DFT results

Compound	Symmetry	Case	Method	Remark	Result	experimental value
In4Ga3As3Sb4	P1	-	HSE	-	theoretical width of the largest electronic gap close to EF 0.344 eV; theoretical ε(lowest unoccupied) − ε(highest occupied) 0.344 eV	-
MgAl2GeN4	Pm	As substituting for N (next to 1 Al, 1 Ge and 2 Mg), 1 in 16	HSE	-	theoretical width of the largest electronic gap close to EF 1.870 eV; theoretical ε(lowest unoccupied) − ε(highest occupied) 1.870 eV	-
ordered Ga0.75Al0.25As0.5Sb0.5	Amm2	-	HSE	-	theoretical width of the largest electronic gap close to EF 0.754 eV; theoretical ε(lowest unoccupied) − ε(highest occupied) 0.754 eV	-
Tl2Hg3Se4	C2/c	-	GGA-PBEsol	-	theoretical width of the largest electronic gap close to EF 0.873 eV; theoretical ε(lowest unoccupied) − ε(highest occupied) 0.873 eV	optical gap = 1.57 eV (at an unstated temperature)
alpha-Zn3V2O8	-	Cu dopant on a vanadium site, 1 in 4	HSE	doubtful: the cell isn't fully relaxed	theoretical width of the largest electronic gap close to EF 1.840 eV; theoretical ε(lowest unoccupied) − ε(highest occupied) 1.840 eV; cell spin magnetic moment 4 μ_B; maximum local spin moment 0.963 μ_B	undoped Zn3V2O8 (Cmce): band gap = 2.96 eV (powder, UV-vis absorption edge with integrating sphere)
Sn3PtS5Se3	Pm	Cl dopant on a S site (site 1 of 5), 1 in 10	r2SCAN+D3(BJ)	-	theoretical width of the largest electronic gap close to EF 0.862 eV; theoretical ε(lowest unoccupied) − ε(highest occupied) 0.000 eV	-
LiSrBi	P4/nmm	-	HSE	-	theoretical width of the largest electronic gap close to EF 1.200 eV; theoretical ε(lowest unoccupied) − ε(highest occupied) 1.200 eV	-
Li2ZnGeSe4	Pc	S dopant on a Se site (site 3 of 4), 1 in 16	HSE	-	theoretical width of the largest electronic gap close to EF 2.932 eV; theoretical ε(lowest unoccupied) − ε(highest occupied) 2.932 eV	undoped Li2ZnGeSe4 (monoclinic, Pc): band gap = 1.86 eV